DFT results

| Formula | Space group | Method | Volume [Å³/atom] | experimental value |
|---|---|---|---|---|
| Pb2CGe | P3m1 | revPBE | 27.4 | - |
| rocksalt TiN | Fm-3m | DFT-PBEsol | 9.3 | volume = 9.49 Å³/atom (diffraction) |